Computed values

When Tl2FeCl5 (Cmcm) is calculated with r²SCAN+U+rVV10, the V/N is 28.4 Å³/atom.

When the lanthanum rhodium silicide LaRh3Si2 (P6/mmm, #191) is calculated with PBE, the V/N is 16.9 Å³/atom.

When CuCr2Se4 (Fd-3m) is calculated with r2SCAN, the density is 5.75 g/cm^3, the decomposition energy (negative if stable) is -40 meV per atom, the E_coh per atom is 3.71 eV atom⁻¹ and the density of states at the Fermi level is 0.34 per eV per atom. Measurements on CuCr2Se4 (Fd-3m) find a density of 5.818 g/cm³ (spinel, ceramic, X-ray density).

When the tungsten nickel boride W2Ni3B (P6_3/mmc, #194) (nonmagnetic calculation) is calculated with r2SCAN, the compression modulus is 309 GPa.

We ran r2SCAN on intermetallic Li4Cu2Ga13 (R3m, #160) and found that its formation energy is -0.13 eV atom⁻¹.

We ran G0W0 with spin-orbit coupling on the cesium rubidium bismuth fluoride Cs2RbBiF6 (Fm-3m, #225) and found that its theoretical VBM–CBM gap is 6.90 eV.

We ran PBE on the protactinium uranium titanium oxide PaUTiO6 (Pc, #7) and found that its maximum on-site magnetic moment is 1.71 μB, its volume magnetization μ0M is 0.31 T, its absolute DOS spin polarization at EF is 100 % and its lowest energy among non-FM spin configurations, referenced to FM is 19 meV per magnetic atom.

We ran r2SCAN on KZr3Sb5 (P6/mmm) and found that its V/N is 32.0 Å³/atom.

We ran r2SCAN on Cs4PdSn4 (C2/c) and found that its total magnetic moment per atom is 0.00 Bohr magnetons per atom.

When intermetallic PdHg (Pm-3m, #221) is calculated with r2SCAN, the V/N is 17.5 Å³/atom. Measurements on PdHg (P4/mmm) find a volume of 16.91 Å³/atom (diffraction).

We ran HSE06 on Pb2TeSe (R-3m, #166) and found that its theoretical minimum direct band gap is 0.95 eV. Experiment gives PbSe0.5Te0.5 (alloy, Fm-3m) a band gap of 0.3 eV (300 K, optical gap).

When LiCaN (P42/mmc) is calculated with r2SCAN, the V/N is 15.3 Å³/atom.

When the sodium lithium phosphide NaLi2P (Pmmn, #59) is calculated with r2SCAN, the density is 1.57 g/cm^3, the decomposition energy (negative if stable) is 30 meV per atom and the E_coh per atom is 2.56 eV atom⁻¹.

We ran HSE06 on the indium hafnium tantalum oxide InHfTaO6 (P312, #149) and found that its V/N is 12.0 Å³/atom.

When the lithium lutetium iron oxide Li2Lu2FeO5 (Cm, #8) is calculated with r²SCAN+U, the formation energy is -2.86 eV atom⁻¹.

When K2BiTeO6 (Fm-3m, #225) is calculated with r2SCAN, the V/N is 14.0 Å³/atom.

When MnFeO(AsO4) (C2/c, #15) is calculated with r²SCAN+U, the degree of spin polarisation of a current flowing in the best direction is 0.0 %, the maximal altermagnetic spin-splitting energy is 0.00 eV, the average AM spin splitting is 0.000 eV and the energy of the lowest non-altermagnetic order relative to the lowest altermagnetic order is -1.2 meV per magnetic atom.

When the lithium copper manganese sulfide LiCuMnS2 (P2/m, #10) is calculated with HSE06, the maximum on-site magnetic moment is 4.16 μB, the volume magnetization μ0M is 0.00 T and the lowest energy among non-FM spin configurations, referenced to FM is -150 meV per magnetic atom.

We ran PBE on SrNp3As3 (R3c) and found that its maximum on-site magnetic moment is 3.84 μB, its volume magnetization μ0M is 0.93 T, its absolute DOS spin polarization at EF is 100 % and its lowest energy among non-FM spin configurations, referenced to FM is 159 meV per magnetic atom.

We ran r²SCAN with independent particles and HSE06's gap, at long wavelengths on Ca2CdSnS4 (Pmm2) (gap: HSE06, wavelength: 589, thickness: 500) and found that its long-wavelength refractive index (IPA) is 2.89 and its Δn(ω→0) in the IPA is 0.066.

We ran HSE06 on intermetallic Cs3AuPb4 (Pmmn, #59) and found that its theoretical VBM–CBM gap is 0.87 eV.

We ran r2SCAN on the sodium silver niobium oxide Na5Ag2Nb4O8 (P-3m1, #164) and found that its theoretical VBM–CBM gap is 0.00 eV.

When CdP8Te (P2) is calculated with r²SCAN+rVV10, the theoretical minimum direct band gap is 0.60 eV.

We ran r²SCAN+U on the sodium aluminum chromium fluoride NaAlCrF6 (C2/c, #15) (remark: the magnetic order is undecided) and found that its maximum on-site magnetic moment is 3.16 μB, its volume magnetization μ0M is 0.42 T and its lowest energy among non-FM spin configurations, referenced to FM is 0.0 meV per magnetic atom.

We ran r2SCAN on TlMgCl3 (Pnma) and found that its density is 4.45 g/cm^3, its decomposition energy (negative if stable) is -16 meV per atom and its E_coh per atom is 3.33 eV atom⁻¹.

When intermetallic Lu2AuIn (Fm-3m, #225) is calculated with r2SCAN, the total magnetic moment per atom is 0.00 Bohr magnetons per atom.

We ran r2SCAN on the cesium aluminum oxide Cs3AlO3 (P2_1/c, #14) and found that its formation energy is -2.09 eV atom⁻¹.

We ran PBE on intermetallic Eu2Pt (Pa-3, #205) and found that its V/N is 31.8 Å³/atom.

When K2Na3Cd5O5F5 (P4mm, #99) is calculated with HSE06, the theoretical minimum direct band gap is 2.61 eV.

When the hafnium tin oxide HfSnO4 (P2_12_12, #18) is calculated with r²SCANh, the formation energy is -2.81 eV atom⁻¹.

When Pt5S2Br6 (Immm, #71) is calculated with r²SCAN+rVV10, the density is 8.19 g/cm^3, the decomposition energy (negative if stable) is 49 meV per atom and the E_coh per atom is 3.84 eV atom⁻¹.

When kagome Fe3Sn2 is calculated with PBE, the V/N is 16.2 Å³/atom.